At the HSE06 level, GaAl4N2As3 (R3m) ((0001)-plane biaxial strain: +0.75%) shows a near-Fermi-level density of states (DOS, window half-width ≈ 0.2 eV) of 0.026 states/eV per atom, an elastic strain energy of 1.190 meV atom⁻¹ and an average in-plane stress (tensile positive) of 1.441 GPa.
At the r2SCAN level, HfNi6Al (P-6m2) (with the lattice vectors of HfNi6Sn) shows an ab-plane electron-phonon resistivity at room temperature of 47.33 uOhm cm, a phonon-induced electrical resistivity in the c direction at room temperature of 24.57 uOhm cm, an EPC constant λ of 0.236 and an electronic MFP λe (T = 300 K) of 7.966 nm.
At the r2SCAN level, Ga2PN (P4/mmm) ((001)-plane biaxial strain: -2.4%) shows a V/N of 12.9 Å³/atom.
At the SevenNet-0+D3(BJ) (machine-learned potential) level, Mg4ZnCdO6 (C2/m) shows a ΔHf of -2.29 eV per atom.
At the PBEsol level, delafossite CuAlO2 (R-3m) shows a direction-averaged lattice contribution to the thermal conductivity at room temperature of 60.83 W/m·K, a 300 K lattice thermal conductivity (LTC) transverse to the c axis of 55.27 W/m·K, a lattice thermal conductivity κL along c at room temperature of 71.95 W/m·K and a κl,avg (300 K, no isotope scattering) of 61.67 W/m·K. Experimentally, it has a thermal conductivity of 3.5 W/(m K) (delafossite, 298 K, bulk material) and a thermal conductivity of 3.5 W/(m K) (delafossite, 298 K).
At the revTPSS level, PdPtSi (F-43m) shows a V/N of 15.1 Å³/atom.
According to r2SCAN, In3NPAs (P3m1) (at 1 GPa) has a lattice constant a of 3.985 Å, a unit-cell parameter c of 9.904 Å, a D_calc of 5.660 g/cm3, an average nearest-neighbour interatomic distance of 2.368 Å, a shortest As–neighbor distance in the first coordination shell of 2.554 Å and a maximum first-shell bond length around arsenic of 2.605 Å.
At the r2SCAN level, CrCu3 (Pm-3m) shows a V/N of 12.5 Å³/atom.
At the PBEsol level, SnGe2Se6 (C2/c) (remark: doubtful) shows a static relative permittivity of 13.5.
At the PBEsol level, W2MoSiC4 (P3m1) shows a computed bandgap of 0.00 eV.
At the AFQMC level, TlPS2TeSe (P1) shows a cohesion energy of 2.915 eV per atom.
According to r2SCAN, ZrSnO4 (Cmmm) has a lowest zone-center optical phonon frequency (negative if imaginary) of 124.7 cm-1, a direction-averaged lattice contribution to the thermal conductivity at room temperature of 30.48 W/m·K and a κl,avg (300 K, no isotope scattering) of 31.36 W/m·K.
At the PET-MAD-S 1.6 (machine-learned potential) level, Hf2TiSe6 (R-3) (remark: doubtful: it includes the strain energy of another functional's geometry) shows a ΔHf of -1.45 eV per atom.
At the HSE06 level, LaAuZn2Si (Imm2) (on the lattice of LaAuZn2Ge) shows a near-Fermi-level density of states (DOS, window half-width ≈ 0.2 eV) of 0.307 states/eV per atom.
At the PBEsol level, Na2InGaTe4 (I-4) shows a bulk modulus B of 20 GPa.
According to HSE06, In4AuSbAs4 (Imm2) has a computed bandgap of 0.00 eV.
According to HSEsol, 3R beta-CuCNS has a computed Eg (direct) of 3.664 eV. When CuCNS (rhombohedral beta-CuCNS, R3m) is measured, the smallest direct gap is 3.84 eV (film, UV-vis absorption).
According to rVV10, K2Ga2S3Te (P3m1) (P = 1 GPa) has a lowest zone-center optical phonon frequency (negative if imaginary) of -491.6 cm-1.
At the GW (G0W0@r2SCAN) level, YScO3 (P21/m) shows a computed Eg (direct) of 5.863 eV.
At the HSE06 level, Al4AsO3 (I4/mmm) shows a near-Fermi-level density of states (DOS, window half-width ≈ 0.2 eV) of 0.252 states/eV per atom.
According to r2SCAN, Al5P4As (Imm2) has a reciprocal of the direction-averaged inverse hole effective mass of 0.451 m0.
At the LDA level, ScSbSe (P4/nmm) shows a lowest zone-center optical phonon frequency (negative if imaginary) of 48.53 cm-1.
At the r2SCAN level, Fr2RbBiH6 (Fm-3m) shows a conduction-band effective mass of 0.48 m0.
According to r2SCAN, ZnHfN2 (I-42d) (biaxially strained by +2.4% in the (001) plane, cell otherwise fixed) has a lowest zone-center optical phonon frequency (negative if imaginary) of 138.6 cm-1, a mean high-frequency relative permittivity of 6.216, an orientationally averaged refractive index in the long-wavelength limit of 2.493 and a birefringence (ne − no) of 0.037.